| crystal | symmetry | expt. | functional | shear modulus [GPa] | Young's modulus [GPa] | Poisson coefficient | mass density [g cm⁻³] | bulk modulus B [GPa] | elastic anisotropy index Aᵁ |
|---|---|---|---|---|---|---|---|---|---|
| O4 W1 Zn1 | C2/c, monoclinic | O4 W1 Zn1 (P2/c): bulk modulus 153 GPa (ultrasonic velocities); O4 W1 Zn1 (sanmartinite (wolframite type), P2/c): density 7.872 g/cm³ (298 K, X-ray density, X-ray diffraction) | r2SCAN+rVV10 | 41.8 | 104 | 0.24 | 7.36 | 42.5 | 3.1 |
| La4CuSn8 | Pmm2 | - | DFT (r2SCAN) | 31.7 | 80.2 | 0.27 | 7.04 | 55.0 | 1.3 |
| HgP2 | P63/mmc | - | r2SCAN+rVV10 | 18.8 | 47.4 | 0.26 | 6.46 | 26.8 | 8.1 |
| Fe1 Ta3 | Pm$\bar{3}$n, cubic | - | DFT (r2SCAN) | 92.3 | 239 | 0.29 | 15.1 | 194 | 0.77 |
| Ag4 Se5 Sn1 | I4/m, tetragonal | - | DFT (r2SCAN) | 23.6 | 62.8 | 0.33 | 7.21 | 61.7 | 0.61 |
| ZrNiCuZn | F-43m | - | DFT (r2SCAN) | 32.0 | 89.5 | 0.40 | 8.12 | 147 | 0.01 |
| C1 Ga2 N1 V4 | P$\bar{3}$m1, trigonal | - | DFT (r2SCAN) | 125 | 309 | 0.23 | 6.59 | 191 | 0.31 |
| Cr1 F6 Ni1 | R$\bar{3}$, rhombohedral | - | r2SCAN+U | 38.0 | 84.8 | 0.12 | 3.99 | 32.6 | 2.5 |
| NbOBr3 | P-421m | - | r2SCAN+rVV10 | 11.1 | 27.6 | 0.24 | 4.45 | 15.9 | 2.7 |
| Cu1 Ga1 Pd1 Ti1 | F$\bar{4}$3m, cubic | - | DFT (r2SCAN) | 31.1 | 87.7 | 0.41 | 8.43 | 163 | 28 |
| Ni1 Pd4 Pt1 | C2/m, monoclinic | - | DFT (r2SCAN) | 64.7 | 175 | 0.35 | 13 | 193 | 0.78 |
| Bi1 C4 Ti8 | C2/m, monoclinic | - | DFT (r2SCAN) | 78.2 | 200 | 0.28 | 5.89 | 151 | 0.88 |
| Ge4 Ni2 Sr1 Y1 | Amm2, orthorhombic | - | DFT (r2SCAN) | 48.9 | 125 | 0.27 | 6.53 | 91.1 | 0.22 |
| S1 Se2 Y2 | Immm, orthorhombic | - | r2SCAN+rVV10 | 28.3 | 71.5 | 0.26 | 4.45 | 47.3 | 2.1 |
| NASICON-type Na$_{3}$Fe$_{2}$(PO$_{4}$)$_{3}$ | C2/c, monoclinic | - | r2SCAN+U | 55.8 | 143 | 0.28 | 3.25 | 104 | 0.22 |
| O6 Rh1 Y2 Zn1 | P2$_{1}$/c, monoclinic | - | DFT (r2SCAN) | 68.4 | 183 | 0.33 | 6.43 | 181 | 0.24 |
| Ba1 Cd1 Ge1 | P6$_{3}$/mmc, hexagonal | - | DFT (r2SCAN) | 28.7 | 69.5 | 0.21 | 5.83 | 38.6 | 0.36 |
| Ba4 Lu6 O13 | Iba2, orthorhombic | - | DFT (r2SCAN) | 56.4 | 144 | 0.28 | 7.88 | 107 | 0.04 |
| H1 I1 O3 | P2$_{1}$2$_{1}$2$_{1}$, orthorhombic | density 4.63 g/cm³ (single crystal, 293 K, ultrasonic velocity) | r2SCAN+rVV10 | 21.2 | 51.3 | 0.21 | 4.89 | 28.4 | 0.36 |
| SrPtAl6 | P4/mmm | - | DFT (r2SCAN) | 48.4 | 121 | 0.26 | 4.62 | 82.9 | 0.15 |
| Al9 Ru2 Sr1 | P6/mmm, hexagonal | - | DFT (r2SCAN) | 41.8 | 107 | 0.28 | 3.90 | 79.1 | 0.87 |
| Au1 H3 Ti3 | Pm$\bar{3}$n, cubic | - | DFT (r2SCAN) | 82.3 | 209 | 0.27 | 7.80 | 151 | 0.32 |
| LaNiIrAl5 | Imm2 | - | DFT (r2SCAN) | 60.1 | 151 | 0.25 | 6.12 | 100 | 0.27 |
| Ga1 Sb2 Sm1 | C222$_{1}$, orthorhombic | density 7.467 g/cm³ (orthorhombic, single crystal, calculated from lattice parameters, X-ray) | r2SCAN+rVV10 | 40.3 | 101 | 0.26 | 7.46 | 68.7 | 0.38 |